Simulation summary

Formula  Symmetry  System  Functional  Remark  Work function [eV]  observed
Be2Co4GaGe  R-3m, #166  (11-20) facet, 7.7 Å thin film  GGA-PBE  -  4.63  -
ordered Sn0.5Ge0.5STe0.5Se0.5  -  atomically thin sheet  PBE+D3(BJ)  -  5.04  -
Ni3Cd2Sn2  C2/m, #12  (001) facet, 9.8 Å thin film  GGA-PBEsol  -  4.36  -
θ-TaN  P-6m2  (11-20) surface, 10.2 Å film  revPBE  -  4.32  TaN (phase not stated): work function 4.3 eV (film, approximate, gate metal)
Ca2CuO3  Immm  (010) surface, 3.8 Å film  r2SCAN meta-GGA  -  4.00  -
Td-WTe2  -  atomically thin sheet, N = 2 layers  rVV10  -  4.53  WTe2 (Pmn21): work function 4.9 eV ((001) face, laser ARPES)
InGaSe3  -  lead dopant on an indium site (Pb(In)) in a sheet, with 14.3% lead  rev-vdW-DF2  doubtful  5.83  -
C  Fmmm, #69  atomically thin sheet, N = 2 layers  r²SCAN+rVV10  -  4.25  C (graphene, P63/mmc): work function 4.6 eV (monolayer)
Cu2Sb  P4/nmm  (001) surface, 12.3 Å film  PBE+D3(BJ)  -  4.52  -
NaMoSO  R3m, #160  (11-20) facet, 6.1 Å thin film  GGA-PBEsol  -  3.10  -
fluorite-type CoSi2  -  (111) facet, 15.5 Å thin film  GGA-PBEsol  -  5.06  CoSi2 (Fm-3m): work function 4.4 eV (approximate mid-value of reported values)
IrO2  -  (001)-oriented slab, around 10 angstroms thick, outermost iridium swapped out for silicon  GGA-PBEsol  -  6.71  -